Calculated properties

Formula & Symmetry & Case & Theory & Remark & Result & measured \\
\hline
L10 PtCo & - & +2.4% axial strain in the [110] direction & DFT-r2SCAN & - & lattice constant a 2.681 Å; lattice constant c 3.733 Å; density 15.73 g/cm³; mean distance to the nearest neighbour 2.631 Å; shortest distance from Co to its first shell of neighbours 2.631 Å; longest distance from Co to its first shell of neighbours 2.689 Å & unstrained PtCo (P4/mmm): a = 2.691, c = 3.684 Å (diffraction); unstrained PtCo (phase not stated): density = 15.74 g/cm³ (annealed, partially ordered) \\
NaCaYF6 & P3 & - & DFT-HSE06 & doubtful & hole mass (harmonic mean over directions) 4.272 m_e & - \\
FeSc2KO6 & R-3, No. 148 & fixed KLa2FeO6 cell & TPSSh & - & net moment 0.30 μB/atom & - \\
Na2Li2CaP2 & R-3m & -2.4% uniaxial strain along [1-100] & r2SCAN+D4 & - & calculated band gap 1.51 eV & - \\
PbSn3S3Se & Cm, No. 8 & - & DFT-PBEsol & - & density 6.184 g/cm³; mean distance to the nearest neighbour 2.854 Å; lattice constant a 13.68 Å; lattice constant b 4.122 Å; lattice constant c 7.143 Å; β of the conventional cell 99.94 ° & - \\
MnOs2Al3 & Cmmm & - & DFT-r2SCAN & - & net moment 0.00 μB/atom & - \\
Ru2LaP2 & Fmmm, No. 69 & - & r2SCAN+SOC & - & volume 17.8 Å³/atom & - \\
scheelite-type WCaO4 & - & (001) plane strained biaxially by -0.75% & DFT-r2SCAN & - & lowest optical phonon at the zone centre (negative if imaginary) 81.81 cm⁻¹; mean electronic relative permittivity 3.626; long-wavelength refractive index (mean over directions) 1.904; birefringence (extraordinary less ordinary index) 0.015 & unstrained WCaO4 (scheelite, I41/a): electronic permittivity = 3.65 (in the basal plane), refractive index = 1.92 (at 589 nm, mean index), size of the birefringence = 0.016 (at 589 nm, natural) \\
Ba3SiSe5 & I4/mcm, No. 140 & - & DFT-r2SCAN & - & density 5.046 g/cm³; mean distance to the nearest neighbour 2.733 Å; lattice constant a 8.800 Å; lattice constant c 14.19 Å; mean distance from the Se site to its first shell of neighbours 2.929 Å & Ba3SiSe5 (orthorhombic, Pnma): density = 5.035 g/cm³ (calculated from X-ray cell) \\
Ag2CsCl3 & Immm, No. 71 & - & DFT-r2SCAN & - & calculated smallest direct gap 2.720 eV & - \\
TiRhNiCu & Pmmm & - & MACE-MPA-0 (machine-learned potential) & - & shear modulus (Hill average) 86.16 GPa; Young's modulus (Hill average) 224.6 GPa; Poisson's ratio (Hill average) 0.303; longitudinal speed of sound in a polycrystal 5.928 km/s; transverse speed of sound in a polycrystal 3.148 km/s; elastic Debye temperature 445.0 K & - \\
Cu2VTiGe4 & P4mm, No. 99 & - & PET-OMAD-S (machine-learned potential) & - & bulk modulus 129 GPa & - \\